When Cs2KSb (P63/mmc) is calculated with r2SCAN+rVV10, the volume is 49.3 A^3/atom.
We ran r2SCAN meta-GGA on intermetallic BaPd2Sn2 (P4/nmm) and found that its volume is 24.5 A^3/atom.
We ran r2SCAN meta-GGA on intermetallic MgPt2Ga (Fm-3m) and found that its volume is 15.0 A^3/atom.
We ran r2SCAN meta-GGA on bismuth thorium oxide (BiTh2O2) (I4/mmm) and found that its volume is 21.2 A^3/atom.
When potassium gold phosphide (K2Au5P2) (R-3m) is calculated with r2SCAN meta-GGA, the volume is 26.4 A^3/atom.
When ThSi2-type barium digermanide is calculated with r2SCAN meta-GGA, the volume is 28.2 A^3/atom. Experiment gives it a volume of 27.93 Å³/atom (diffraction).
We ran r2SCAN meta-GGA on intermetallic NaCa2Mg5Pd2 (P4/mbm) and found that its volume is 23.9 A^3/atom.
When lithium chromium selenide (LiCrSe2) (R-3m) is calculated with r2SCAN meta-GGA, the volume is 18.6 A^3/atom.
When potassium copper phosphide (KCu4P2) (Cmmm) is calculated with r2SCAN meta-GGA, the volume is 17.4 A^3/atom.
We ran r2SCAN+U on KLiO (Cmce) and found that its volume is 14.5 A^3/atom.
We ran r2SCAN+rVV10 on cesium platinum selenide (Cs2Pt3Se4) (Fmmm) and found that its volume is 28.5 A^3/atom.
We ran r2SCAN+rVV10 on RaSrNH (R-3m) and found that its volume is 21.9 A^3/atom.
When dimolybdenum trisulfide (Mo2S3) (P21/m) is calculated with r2SCAN+rVV10, the volume is 16.5 A^3/atom. Experiment gives it a volume of 16.48 Å³/atom (diffraction).
We ran r2SCAN meta-GGA on La3Ge2Cl (Immm) and found that its volume is 29.8 A^3/atom.
We ran r2SCAN meta-GGA on strontium yttrium copper silicide (Sr3Y3Cu4Si2) (P3m1) and found that its volume is 27.3 A^3/atom.
We ran r2SCAN meta-GGA on BaGe5 (Imma) and found that its volume is 23.8 A^3/atom. In the lab, it shows a volume of 23.24 Å³/atom (293 K, diffraction).
When RbPtSb (P21/c) is calculated with r2SCAN+rVV10, the volume is 30.6 A^3/atom.
We ran r2SCAN+D4 on DySI (Pmmn) and found that its volume is 34.5 A^3/atom.
When cesium ruthenium mercury arsenide (CsRuHgAs) (Pmmn) is calculated with r2SCAN meta-GGA, the volume is 30.0 A^3/atom.
We ran r2SCAN+rVV10 on (HF)(NOF3) (P21) and found that its volume is 12.2 A^3/atom.
We ran r2SCAN meta-GGA on technetium silicide (Tc5Si3) (I4/mcm) and found that its volume is 13.3 A^3/atom.
When CoSbTe (P21/c) is calculated with r2SCAN meta-GGA, the volume is 20.9 A^3/atom.
We ran r2SCAN+rVV10 on potassium thallium antimonide (K2TlSb2) (Pnma) and found that its volume is 37.6 A^3/atom.
When rhodium aluminum silicide (Rh2AlSi2) (P-3m1) is calculated with r2SCAN meta-GGA, the volume is 14.4 A^3/atom.